According to r2SCAN+rVV10, BaHgSe2 [I4/mcm] has an incompressibility of 33 GPa.

According to r2SCAN with spin-orbit coupling, monoclinic Ag$_3$Cs$_4$LiS$_2$Te$_2$ [P2] has a VBM spin splitting (r2SCAN) of 0.000 meV, a r²SCAN linear spin-splitting constant α$_{VBM}$ of 0.08 eV Å, a r2SCAN Rashba fraction of the VBM spin texture of 11 %, a r²SCAN VB-edge uniaxial spin fraction of 92 % and an overall single-axis fraction of the VBM spin texture (r2SCAN) of 92 %.

At the the study of doping limits (r2SCAN+rVV10, against HSE06's band edges) level, monoclinic Mg$_3$Na$_6$Se$_{12}$Si$_4$ [P2] shows a p-type doping limit above the VBM of 1.28 eV, an n-type Fermi-level limit below E$_C$ of 1.53 eV and a minimum of the electron and hole doping limits of 1.28 eV.

At the HSE06 level, monoclinic Ca$_2$NaO$_{10}$Ta$_3$ [P2$_1$] shows a computed direct band gap of 4.31 eV.

According to r2SCAN, ZrTiSn2O6 [R3] has a magnetic moment per atom of 0.00 Bohr magnetons per atom.

According to GW (G0W0 from r2SCAN), orthorhombic Hf$_2$O$_9$Ta$_2$ [Ima2] (start: r²SCAN) has a computed E$_{gap}$ of 4.47 eV.

At the r2SCAN level, the (130) orthorhombic Fe$_2$GeNb$_2$Si surface [Pmc2$_1$] shows a surface energy σ of 2.26 J/m^2.

As measured, Na2SrGeS4 (R3c) has a band gap of 3.8 eV (powder, optical absorption edge). At the HSE06 level, Na2SrGeS4 [I-42m] shows a computed direct band gap of 3.68 eV.